Computed values

Hg5S3Se2 (R3m), -1% biaxial strain in the (0001) plane by PBEsol => calculated band gap 0.0 eV
ordered PtNiGe0.5Si1.5 (Pm, #6), -2% strain applied along the [100] axis by PBE => calculated band gap 0.0 eV
epsilon-Hf3N2, +1% strain applied along the [0001] axis by PBEsol => calculated band gap 0.0 eV
AlB5N6 (P31m, #157) by r2SCAN => calculated band gap 5.7 eV
WMo2Al (Ama2, #40), +2.4% strain applied along the [001] axis by r2SCAN => calculated band gap 0.0 eV
ordered Hf0.5Zr0.25Ti0.25O2 (P-42m, #111), +2.4% biaxial strain in (001), no Poisson relaxation by r2SCAN => calculated band gap 3.7 eV
thallium chloride (Fm-3m, #225) by HSE06 => calculated band gap 3.2 eV; vs experiment: TlCl (CsCl structure, Pm-3m): band gap 3.25 eV (4.2 K, indirect, X6+ to R6-)
Cs2PdF6 (Fm-3m) by HSEsol => calculated band gap 4.5 eV
HfSnO4 (Cmmm, #65), (001) in-plane biaxial strain of -1% by PBE => calculated band gap 2.2 eV
Cr2WMoN4 (Cm), +2.4% biaxial strain in the (100) plane by LAK => calculated band gap 0.0 eV
MnP-type chromium phosphide by LDA (VWN) => calculated band gap 0.0 eV
GeSi2O6 (C222, #21), (001) in-plane biaxial strain of -2.25% by HSE06 => calculated band gap 6.5 eV
NaHF2 (R-3m) by GW (G0W0 from PBE) => calculated band gap 11.4 eV
Cd2ZnSe3 (P3m1), +1.5% biaxial strain in the (11-20) plane, other dimensions held by HSE06@PBE => calculated band gap 1.4 eV; vs experiment: unstrained Cd2ZnSe3 (alloy, P63mc): band gap 1.99 eV (295 K, photoluminescence)
AsPF10 (P-1, #2) by PBE+D3(BJ) => calculated band gap 4.0 eV
half-Heusler TiPtGe (F-43m, #216), (001) in-plane biaxial strain of -0.8% by PBE+SOC => calculated band gap 0.6 eV
Y2V2O3S3 (P-4m2) by PBEsol => calculated band gap 0.0 eV
Pb2TiSnO6 (Amm2, #38), shear strain of +3.6% between the [010] and [001] directions by PBEsol (remark: doubtful: the cells may differ in a second way, such as a distortion that only some of them made, so their differences needn't come from the stated change) => calculated band gap 2.2 eV
lithium nickel oxide (C2/m, #12) by SCAN (remark: doubtful: so small a gap may close between the k-points) => calculated band gap 0.1 eV; vs experiment: LiNiO2 (R-3m): band gap 0.4 eV (powder)
HgZnS2 (P3m1) by GW (G0W0 from PBE) => calculated band gap 1.1 eV
Zr2CN (R-3m), +1% biaxial strain in the (0001) plane by rev-vdW-DF2 => calculated band gap 0.0 eV
ordered Ga0.5Al0.5P0.75As0.25 (Cm, #8), +0.5% strain applied along the [001] axis by HSE06@PBE => calculated band gap 1.9 eV
WMo3S8 (Pmm2), +2.4% biaxial strain in the (001) plane by r2SCAN+rVV10 => calculated band gap 1.0 eV
ordered In0.5Ga0.5As (R-3m, #166), fixed InGaSb2 cell by LAK => calculated band gap 0.0 eV; vs experiment: In0.5Ga0.5As (alloy, F-43m): band gap 0.72 eV (polycrystal, 300 K, direct, n = 5e16 to 2.5e18 cm-3, photoconductivity)